Calculated properties

H2HgNCl (Pmma) by rev-vdW-DF2 => shear modulus (VRH average) 10.63 GPa, aggregate Young's modulus Y (VRH) 28.99 GPa, ν (Hill average) 0.363
MgSc3O (Pm-3m), neutral scandium vacancy (VSc), calculated in a cell of 40 atoms by GGA-PBEsol => density of electronic states g(E) within roughly 0.4 eV on either side of the Fermi level 0.784 states/eV per atom
Sc2S3 (C2/c), neutral O interstitial, 30-atom cell by HSE => computed widest gap in the density of states around E_F 2.154 eV, computed electronic gap between occupied and empty levels 2.154 eV; vs measured: undoped Sc2S3 (Fddd): band gap = 2.78 eV
KF (P63/mmc) by GGA-PBEsol => volume per atom 19 Å3/atom; vs measured: KF (Fm-3m): volume = 19.11 Å³/atom (diffraction)
Zr2Co3Si4 (Cmce) by HSE12 => computed band-gap energy 0.0 eV
InAl5P3Sb3 (P3m1), cadmium dopant on an indium site (CdIn), on 1 of 4 sublattice sites by r²SCAN => lattice parameter a 4.128 Å, c-axis lattice parameter 20.68 Å, average distance from the dopant site to its 4 nearest neighbors 2.675 Å, volume change per atom -0.591 %
Ca2TiRh4As3 (P-4m2), neutral rhodium antisite on the arsenic site (RhAs) (5-fold site), 30 atoms per supercell, pure elements as reference by BEEF-vdW (remark: doubtful: it includes the strain energy of another functional's geometry) => ΔE_f 2.3 eV
BaGa2Ge2(10-11) (P-3m1), 10.0 Å thick layer by TM => density of electronic states g(E) within roughly 0.2 eV on either side of the Fermi level 0.116 states/eV per atom
SrLaCu2As2 (P-3m1) by r²SCAN => density of electronic states g(E) within roughly 0.4 eV on either side of the Fermi level 0.312 states/eV per atom
La2InGe2 (P4/mbm) by MACE-MPA-0 (machine-learned potential) => elastic stiffness coefficient c44 47.47 GPa, ν (Hill average) 0.279, polycrystalline longitudinal elastic wave velocity v_l 3.914 km s⁻¹, aggregate shear-wave velocity V_S 2.168 km s⁻¹, Debye temperature (elastic) 241.5 K
MgNi4Zn (F-43m), Ga substituting for Zn, 1 in 4 by SCAN (remark: doubtful: it includes the strain energy of another functional's geometry) => substitution energy -0.3 eV
SnAl2O4 (Ama2), neutral oxygen vacancy (VO) (site 1 of 3), calculated in a cell of 42 atoms by DFT-LDA => computed widest gap in the density of states around E_F 2.433 eV, computed electronic gap between occupied and empty levels 2.433 eV
STO(11-20) (R-3), 8.0 Å thick layer by HSE => computed band-gap energy 5.2 eV; vs measured: SrTiO3 (perovskite): band gap = 3.2 eV (n-type anode, band-gap light photon energy)
AuAsTe4(010) (C2/m), 8.4 Å thick layer by r²SCAN => average distance from each atom to its closest neighbor 2.690 Å, vertical distance between the film's topmost and bottommost nuclei 6.587 Å, closest atom–atom distance 2.628 Å
Ca4RhPd3 (P4/mmm), neutral rhodium antisite on the palladium site (RhPd) (site 2 of 3), 32 atoms per supercell, pure elements as reference by r²SCAN => ΔE_f 0.8 eV
Hg13Bi2Se9Te6 (Cm), intermediate pair by r²SCAN => lattice parameter a 7.795 Å, b-axis length 22.48 Å, c-axis lattice parameter 11.34 Å, minimum Bi–Bi separation 5.220 Å